Simulation summary

2H-tantalum disulphide, 2D sheet, 2-layer | r²SCAN+D3(BJ) | work function φ: 6.11 eV [measured: TaS2 (P63/mmc): work function = 5.6 eV]